formula & symmetry & case & method & calculated Eg [eV] & measured \\
\hline
α-molybdenum diboride & - & under an applied pressure of 20 GPa & DFT (PBEsol) & 0.0 & MoB2 (hexagonal, P6/mmm) at ambient pressure: band gap = 0 eV (metallic, no gap) \\
KO3Br & R3m & - & r²SCAN+rVV10 & 4.0 & - \\
ScCu2Si2 & I4/mmm & - & DFT-LDA & 0.0 & - \\
AlPt & I41/amd & same cell size and shape as PtCu & r2SCAN meta-GGA & 0.0 & unstrained AlPt (cubic chiral B20 (FeSi type), P213): band gap = 0 eV (metallic, no gap) \\
hexagonal close-packed osmium & - & under an applied pressure of 1.5 GPa & DFT (PBE) & 0.0 & Os (P63/mmc) at ambient pressure: band gap = 0 eV (a metal, no gap) \\
wurtzite ZnO & P63mc & +1% biaxial strain in the (0001) plane & GW (G₀W₀@PBE) & 1.9 & unstrained ZnO (hexagonal, P63mc): band gap = 3.3 eV \\
cadmium chloride & R-3m & uniaxially strained by +2.4% along [11-20] & HSE06@PBE & 4.6 & unstrained CdCl2 (R-3m): band gap = 6.4 eV (single crystal, near-normal-incidence reflectance) \\
akimotoite (MgSiO3) & R-3 & - & HSE06@PBE & 8.0 & MgSiO3 (enstatite, Pbca): band gap = 8.8 eV (300 K, normal-incidence specular reflectance) \\
periclase (magnesium oxide) & - & -2.4% equibiaxial strain in (111) & GW (G₀W₀@PBE) & 7.5 & unstrained MgO (Fm-3m): band gap = 7.7 eV (approximate) \\
PdRb2C2 & P-3m1 & - & HSE06@PBE & 2.5 & optical gap = 2.77 eV (at the absorption edge's inflection point, at an unstated temperature, by diffuse reflectance, on a powder) \\
PtAl5 & P4/mmm & on the lattice of NiAl5 & DFT-LDA & 0.0 & - \\
zincblende aluminum arsenide & - & under an applied pressure of 3 GPa & HSE06@PBE & 2.0 & AlAs (F-43m) at ambient pressure: band gap = 2.16 eV \\